## rhombohedral LaLuSbBi (space group R3m)
rSCAN results
density of states within about 0.2 eV of the Fermi level: 0.120 states/eV per atom

## monoclinic ZrSeTe (space group C2/m), -1.6% [010] uniaxial strain
SOGGA results
density of states within about 0.2 eV of the Fermi level: 0.184 states/eV per atom

## B20 chromium monosilicide, (110) in-plane biaxial strain of +1.5%
vdW-DF results
remark: doubtful: the average over energy may be far from the value at the Fermi level itself, and can even change the other way
density of states within about 0.2 eV of the Fermi level: 1.077 states/eV per atom

## L12 Mn3Ge
LAK results
density of states within about 0.2 eV of the Fermi level: 0.783 states/eV per atom
mean Fermi velocity: 3.168 10⁵ m/s
spin polarisation near the Fermi level: -23.21 %
largest spin moment on one atom: 3.326 μB
observed: ordered moment 0.87 μB (powder, for Mn, saturation magnetisation per Mn)

## WRuCoSi3 (space group Pmm2)
HSE results
density of states within about 0.2 eV of the Fermi level: 0.278 states/eV per atom

## tetragonal CeRu2As2 (space group I4/mmm), in the CeRu2P2 lattice
OFR2 results
density of states within about 0.2 eV of the Fermi level: 0.850 states/eV per atom

## Ta9Ir (space group C2/m), on the lattice of V9Ir
r²SCAN results
density of states within about 0.2 eV of the Fermi level: 0.603 states/eV per atom

## tetragonal Mn4Co3Ni (space group I4/mmm)
r²SCAN results
density of states within about 0.2 eV of the Fermi level: 0.693 states/eV per atom
spin polarisation near the Fermi level: 84.19 %
largest spin moment on one atom: 3.290 μB
orbital moment of the most magnetic element: 0.013 μB